Simulation summary

PBE run on Janus PtSSe (remark: doubtful: it includes the strain energy of another functional's geometry) finished: formation energy = -0.3 eV per atom
PBE run on InAlO3 in Cm finished: formation energy = -2.1 eV per atom
LDA run on TiMoTe4, Bi substituting for Ti in a sheet, 25% Bi finished: density of states within about 0.4 eV of the Fermi energy = 0.625 states/eV per atom
LDA run on NiLaBN(1 0 0) in P4/nmm, 3.7 Å film finished: avg. NN distance rNN = 1.812 angstrom, film thickness measured between the outermost atomic centers = 1.840 angstrom, shortest interatomic distance d_min = 1.421 angstrom
revTPSS run on RuZrPbSrO6 in I-4 finished: magnetization M = 0.2 μB/atom
PBEsol run on Cu3SSe2 in Cmcm, point defect Cl_Se, 1 in 12 finished: density of states within about 0.4 eV of the Fermi energy = 0.443 states/eV per atom
PBE run on Ca2SeSO6 in Pmn21 (remark: doubtful) finished: me* = 1.86 m_0
LDA run on zinc-blende CdTe in F-43m finished: cell volume per atom = 33 Å^3/atom; vs observed: volume 34.01 Å³/atom (diffraction)
PBE run on HgGa(0 0 1) in P213, 11.4 Å film finished: surface formation energy = 0.1 J/m2
PBEsol run on MgO in Fm-3m finished: G_VRH = 126.7 GPa, E_Hill = 296.2 GPa, C11 = 294.1 GPa, C12 = 76.49 GPa, C44 = 140.3 GPa, νH = 0.169; vs observed: shear modulus 130.3 GPa (cubic), Young's modulus 310 GPa (ceramic, 298 K), C11 289.2 GPa (single crystal, 298 K), C12 95.4 GPa (single crystal, 298 K), C44 156.13 GPa (single crystal, 298 K), Poisson's ratio 0.185 (isotropic average of measured elastic constants)
r2SCAN run on TiTaSi4 in C2/m finished: density of states within about 0.4 eV of the Fermi energy = 0.377 states/eV per atom
PBEsol run on zinc-blende cadmium selenide(1 1 0), 8.6 Å film finished: ionization energy = 5.7 eV; vs observed: CdSe (wurtzite, P63mc): ionisation energy 6.62 eV ((110) face, photothreshold)
PBE+D3(BJ) run on trigonal iridium ditelluride, point defect Bi_Te, 1 in 18 finished: substitution energy E_sub = 0.5 eV
GLLB-SC run on β-lead(II) oxide in Pbcm, 2D sheet, 2 layers (remark: doubtful) finished: harmonic mean of the directional hole effective masses = 4.717 m_0
PBEsol run on Zr3Si3N8 in R-3m finished: theoretical E_gap = 1.0 eV
PBEsol run on Ge2BiSbTe5 in Cm, (010) surface, 6.1 Å film finished: electron affinity χ = 3.8 eV
PBE run on HfAl2CdO6 in P-3m1 finished: cell volume per atom = 12 Å^3/atom
SevenNet-0 (machine-learned potential) run on beta-cobalt aluminide(1 1 0), 8.1 Å film finished: surface formation energy = 2.0 J/m2
PW91 run on HfSSe in P3m1, sheet, 4 layers finished: theoretical E_gap = 0.5 eV
PBE0@PBE run on polar orthorhombic zirconia finished: theoretical E_gap = 6.6 eV; vs observed: ZrO2 (phase not stated): band gap 5.6 eV
revPBE run on GaInNAs in P3m1 finished: density of states within about 0.4 eV of the Fermi energy = 0.274 states/eV per atom
PBE run on Pb5S4Te in C2/m finished: unit-cell parameter a = 14.31 angstrom, length of lattice vector b = 4.320 angstrom, c = 10.63 angstrom, crystal density = 7.500 g/cm³, avg. NN distance rNN = 2.989 angstrom, β (conventional cell) = 119.5 deg
PBE0@PBE run on α-alumina in R-3c, point defect W_Al, 1 in 16 finished: theoretical energy gap between occupied and unoccupied states = 4.073 eV, total magnetic moment per cell = 3 μ_B, maximum site-projected spin moment = 2.061 μ_B
rVV10 run on Zn2Hg3MgO6 in P3m1, point defect Ga_Zn (site 2 of 2), 1 in 6 finished: substitution energy E_sub = -1.5 eV
PBE+D3(BJ) run on MoW3S8 in Cm finished: harmonic mean of the directional hole effective masses = 0.645 m_0
r2SCAN run on SnGe2 in P3m1, point defect v_Sn^{0} (site 2 of 2), 24-atom cell finished: density of states within about 0.4 eV of the Fermi energy = 0.219 states/eV per atom
MACE-MPA-0 (machine-learned potential) run on InAgAu3(11-20) in P3m1, 6.9 Å film finished: surface formation energy = 0.6 J/m2
revTPSS run on arsenic triselenide (As2Se3) in C2/m, 2D sheet, 1 layer (remark: doubtful: it includes the strain energy of another functional's geometry) finished: formation energy = -0.1 eV per atom
r2SCAN run on hP12-tungsten diboride, point defect Cl_B (site 2 of 3), 1 in 32 finished: density of states within about 0.4 eV of the Fermi energy = 0.272 states/eV per atom
PBEsol run on HgV6Ge in Pm-3, point defect Ge_Hg^{0}, 32-atom cell finished: avg. 1NN radial relaxation around the defect (+ outward, − inward) = -0.073 angstrom, largest displacement magnitude among host-lattice atoms = 0.079 angstrom
HSE06 run on Ge3Si3N8 in P-6 finished: theoretical E_gap = 4.7 eV
r2SCAN run on VTaO5 in Pmm2, point defect N_O (site 3 of 6), 5% N (remark: doubtful) finished: maximum site-projected spin moment = 0.601 μ_B